Q: What does r2SCAN give for Zn3Sn3Se5Te (space group C2/m)?
A: The average volume per atom is 23.9 Å³/atom.

Q: What does LDA give for AgCuBi (space group I4/mmm) (+2.4% uniaxial strain along [100])?
A: The average volume per atom is 19.3 Å³/atom.

Q: What does PET-OMAD-S (machine-learned potential) give for Hf6PdSn (space group P3)?
A: The average volume per atom is 20.2 Å³/atom.

Task: estimate the rev-vdW-DF2 result for Ag2AsF8 (space group C2/m).
Answer: average volume per atom 14.6 Å³/atom

In the lab, unstrained MgTe (P63mc) shows a volume of 32.42 Å³/atom (diffraction).
Task: estimate the r2SCAN result for NiAs-type MgTe (+1.5% biaxial strain in the (0001) plane).
Answer: average volume per atom 26.8 Å³/atom

Task: estimate the r2SCAN result for CsHgN3O6 (space group R3) (-1.5% biaxial strain in the (0001) plane).
Answer: average volume per atom 15.3 Å³/atom

Task: estimate the PBEsol result for HfZr2Zn3 (space group I4/mmm).
Answer: average volume per atom 17.6 Å³/atom

As measured, CdGeP2 (I-42d) has a volume of 22.15 Å³/atom (diffraction).
Task: estimate the r2SCAN-L result for chalcopyrite CdGeP2.
Answer: average volume per atom 22.7 Å³/atom

Task: estimate the SevenNet-l3i5 (machine-learned potential) result for ordered Zr0.5Ti0.5Pt5 (space group C2/m).
Answer: average volume per atom 15.9 Å³/atom

Q: What does LDA give for AlB2 (space group P6/mmm) (+1% uniaxial strain along [1-100])?
A: The average volume per atom is 8.4 Å³/atom.

Q: What does rVV10 give for SiClF3 (space group Cmc21) (at 4 GPa)?
A: The average volume per atom is 14.6 Å³/atom.

Q: What does rVV10 give for C26H26I2N2S3 (space group P-1)?
A: The average volume per atom is 10.8 Å³/atom.